* Bi1 Mg2 Na3 O6 in C2/m, monoclinic, neutral Bi_{Mg}, 36-atom host supercell: DD-r2SCANH calculated ε(lowest unoccupied) − ε(highest occupied) 2.256 eV, total magnetic moment per cell 1 Bohr magnetons, maximum spin magnetic moment on a single atom 0.171 Bohr magnetons
* Au4 Cu5 Pt1 in P4/mmm, tetragonal: DFT-LDA (remark: doubtful: it includes the strain energy of another functional's geometry) formation enthalpy 0.0 eV per atom
* BaMg2Au in Cmcm: BEEF-vdW electronic DOS in a window of about ±0.2 eV centered on the Fermi energy 0.564 states/eV per atom
* β-cristobalite SiO2 in I-42d, tetragonal, Zn_{Si}, substitution level 1/8: DD-r2SCANH calculated largest spacing between adjacent energy levels near the Fermi level 4.917 eV, calculated ε(lowest unoccupied) − ε(highest occupied) 3.664 eV, total magnetic moment per cell 2 Bohr magnetons, maximum spin magnetic moment on a single atom 0.436 Bohr magnetons; vs observed: undoped SiO2 (amorphous, fused silica): band gap = 9.0 eV (298 K)
* CdCr2S4 in I41/amd, Al substituting for Cd, 1 in 4: GGA-PBEsol (remark: doubtful: the moment doesn't fit the electron count, so bands are partly filled on this k-mesh) total magnetic moment per cell 23.52 Bohr magnetons, maximum spin magnetic moment on a single atom 2.841 Bohr magnetons
* C3 Nb1 Ta1 Ti2 in R3m, rhombohedral, neutral Nb_{i}, vs. pure elements, 28 atoms/cell: HSE (remark: doubtful: it includes the strain energy of another functional's geometry) E_f 4.9 eV
* Hf1 Mg1 O6 Sc2 in R3, rhombohedral, In_{Hf}, substitution level 1/4: HSE calculated largest spacing between adjacent energy levels near the Fermi level 5.756 eV, calculated ε(lowest unoccupied) − ε(highest occupied) 0.368 eV, total magnetic moment per cell 1 Bohr magnetons, maximum spin magnetic moment on a single atom 0.202 Bohr magnetons
* Al1 As3 In2 in Imm2, orthorhombic, (010)-oriented surface, 18.9 Å thick layer: HSE06@PBE E_vac − E_CBM 3.9 eV
* Fr1 Rb3 Te2 in P-4m2, tetragonal, neutral V_{Rb} (site 3 of 3), vs. pure elements, 24 atoms/cell: r²SCAN E_f 2.9 eV
* Sc6IrCo5 in C2/m, Pt substituting for Co (site 1 of 3), 1 in 15: r²SCAN (remark: doubtful) total magnetic moment per cell 3.897 Bohr magnetons
* Al5 Fe2 Ti1 in I4/mmm, tetragonal: WC electronic DOS in a window of about ±0.4 eV centered on the Fermi energy 0.734 states/eV per atom, spin polarisation of the electronic states near the Fermi level -57.51 %, maximum spin magnetic moment on a single atom 1.975 Bohr magnetons
* cubic perovskite BaFeO3: PET-OMat-S (machine-learned potential) volume 13 Å3/atom; vs observed: BaFeO3 (R3m): volume = 13.08 Å³/atom (293 K, diffraction)
* Al1 Au2 Zr3 in Fd-3m, cubic: vdW-DF2 (remark: doubtful: it includes the strain energy of another functional's geometry) formation enthalpy -0.4 eV per atom
* Ta3NbCr8 in P-4m2: PET-OMat-S (machine-learned potential) bulk modulus B_0 234 GPa
* Pd1 Ru1 Sc2 in P4/mmm, tetragonal, Nb_{Sc}, substitution level 1/16: GAM (remark: doubtful: it includes the strain energy of another functional's geometry) substitution energy 1.0 eV
* Co2 Ir1 Nb1 in P4/mmm, tetragonal, Fe_{Co}, substitution level 1/16: MACE-MPA-0 (machine-learned potential) substitution energy 0.2 eV
* Mg3Zn5S5Te3 in P3m1: r²SCAN unit-cell edge length a 4.082 Å, c 26.77 Å
* Cl4 Mo1 O1 in I4, tetragonal, vanadium substitutional on Mo, substitution level 1/4: MGGAC total magnetic moment per cell 0.995 Bohr magnetons, maximum spin magnetic moment on a single atom 0.404 Bohr magnetons
* Rb4HfTe4 in I-42m, P substituting for Te, 1 in 16: r2SCAN+rVV10 total magnetic moment per cell 1 Bohr magnetons, maximum spin magnetic moment on a single atom 0.428 Bohr magnetons
* TaMoReSe6 in Cm, sheet, 2 layers: r2SCAN+rVV10 calculated bandgap 0.9 eV
* Pd3 Se1 in Cmcm, orthorhombic: TM (remark: doubtful: it includes the strain energy of another functional's geometry) formation enthalpy -0.2 eV per atom
* Ag3 Cu3 Ni1 Zn1 in Amm2, orthorhombic: mBEEF calculated bandgap 0.0 eV
* Ni1 Sc3 Zn2 in Cmmm, orthorhombic: MS-PBEl calculated bandgap 0.0 eV
* F6 Li2 Nb1 in P-31m, trigonal, (10-11)-oriented surface, 12.5 Å thick layer: GGA-PBEsol work function 3.9 eV
* Cu2 O4 Sr1 in I41/a, tetragonal, Se_{O}, substitution level 1/16: MACE-MPA-0 (machine-learned potential) substitution energy 2.4 eV
* Fe1 Ti2 V3 in R-3m, rhombohedral, Mn_{Ti}, substitution level 1/8: GGA-PBEsol (remark: doubtful) total magnetic moment per cell 0.667 Bohr magnetons
* Co2 Si2 Y1 in I4/mmm, tetragonal, (100)-oriented surface, 5.7 Å thick layer: r²SCAN electronic DOS in a window of about ±0.2 eV centered on the Fermi energy 0.800 states/eV per atom
* Nb1 Sb1 Si1 in P4/nmm, tetragonal, (100)-oriented surface, 5.4 Å thick layer: DFT-LDA electronic DOS in a window of about ±0.2 eV centered on the Fermi energy 0.887 states/eV per atom
* MgZrRhZn in F-43m, (110) surface, 4.5 Å film: r2SCAN-L electronic DOS in a window of about ±0.2 eV centered on the Fermi energy 1.141 states/eV per atom
* La3 Pt1 Te2 in I4/mmm, tetragonal: r²SCAN electronic DOS in a window of about ±0.2 eV centered on the Fermi energy 0.873 states/eV per atom
* U3Si in I4/mcm, (101) surface, 7.3 Å film: r²SCAN work function 3.3 eV
* Ga1 P1 Pd5 in P4/mmm, tetragonal, In_{Ga}, substitution level 1/4: optB88-vdW (remark: doubtful: it includes the strain energy of another functional's geometry) substitution energy 0.1 eV